DFT-PBE predicts that rhombohedral AlCu4(0001) surface (space group R-3m) (10.4 Å film) has an average nearest-neighbor distance ⟨d_NN⟩ of 2.560 Å, a slab thickness between the outermost nuclei of 8.247 Å and a minimum atomic pair distance r_min of 2.553 Å. DFT (LDA) predicts that monoclinic Ge2PbSSe3Sn (space group Cm) (remark: doubtful: it includes the strain energy of another functional's geometry) has an energy of mixing ΔE_mix (reference states: SnPbGe2Se4 and SnPbGe2S4, both in space group Pm) of 11.85 meV/atom. PET-OMat-S+D3(BJ) (machine-learned potential) predicts that hexagonal indium monotelluride (space group P6_3/mmc) has a formation enthalpy of -0.29 eV atom⁻¹. Experimentally, InTe (I4/mcm) has a formation enthalpy of -71.2 kJ/mol, or -0.369 eV/atom (298.15 K, direct synthesis in a calorimetric bomb). DFT-PBEsol gives trigonal zinc silicon phosphide(11-20) surface (space group P3m1) (5.6 Å film) (remark: doubtful) a density of states within about 0.2 eV of the Fermi energy of 0.293 states/eV per atom. DFT-PBE predicts that rhombohedral Co2Ni2Ru (space group R-3m) has an electron spin polarization in an energy window around E_F of -36.56 %. DFT-PBEsol predicts that cubic cobalt(1 1 1) surface (space group Fm-3m) (6.1 Å film) has a density of states within about 0.2 eV of the Fermi energy of 1.328 states/eV per atom, an electron spin polarization in an energy window around E_F of -78.09 % and a largest local spin magnetic moment μ_spin of 1.698 Bohr magnetons. DFT-PBE predicts that orthorhombic PtSiTi (space group Pnma) has an atomic volume of 15.0 Å³ per atom. DFT-PBEsol gives neutral O_i in schiavinatoite (BNbO4) (36-atom cell) a maximum change in position of a host atom of 0.843 Å.